crystal  symmetry  case  theory  result  expt.
SrGe(BO3)2  R-3  -  r2SCAN+rVV10  volume 10.7 A^3/atom  -
Al2Be2MgN4  P-3m1  -  a search for surface states (r2SCAN)  calculated part of the energy gap Eg taken up by surface states 0.19 eV; calculated extent of occupied surface states into the band gap 0.00 eV; calculated extension of empty surface states into the gap from the conduction band edge 0.19 eV  -
Ge2Si  Pmma  (001) slab  r2SCAN meta-GGA  surface energy 1.12 J m-2  -
α-quartz GeO2  -  -  HSEsol  enthalpy of formation -1.74 eV per atom  formation enthalpy = -550 kJ/mol, or -1.9 eV/atom (298 K, thermochemical tables)
Cd5Fe6O14  Cmc21  -  HSE06 hybrid DFT  calculated lowest direct bandgap 2.91 eV  -
Ta2NiO6  P321  neutral vacancy on the oxygen sublattice, O-rich  r2SCAN+U  formation energy 6.33 eV  -
Hf12BaSe8  P4/mmm  -  r2SCAN meta-GGA  density 9.21 g/cm^3; signed distance to the hull of all other phases (positive above) 63 meV/atom; cohesive energy (E_coh) 5.78 eV per atom; DOS(EF) 0.38 per eV per atom  -
BeZn3Te4  P6_3mc  hydrogen interstitial defect  r2SCAN+rVV10, against HSE06's band edges  donor ionization energy 1.87 eV; energy of the defect's acceptor level (E_VBM = 0) 0.75 eV; deepest defect energy level (above the VBM or below the CBM, whichever is closer) 0.75 eV; defect formation energy of interstitial hydrogen in the +1 charge state for EF at the top of the valence band 1.43 eV  -
GdAg14Cd6GaSn6Te14Se14  P1  -  HSE06 hybrid DFT  calculated bandgap energy 0.61 eV  -
YCCl  C2/m  -  rev-vdW-DF2  net magnetization 0.00 μ_B/atom  -
HfTi2N2  Immm  -  r2SCAN meta-GGA  net magnetization 0.00 μ_B/atom  -
NiHfP  Pnma  helium interstitial defect  r2SCAN meta-GGA  binding energy for single-He insertion -3.92 eV; V(host + one He atom) − V(host) 7.1 Å³; He-induced change in net cell magnetic moment (one atom added) 0.00 Bohr magnetons  -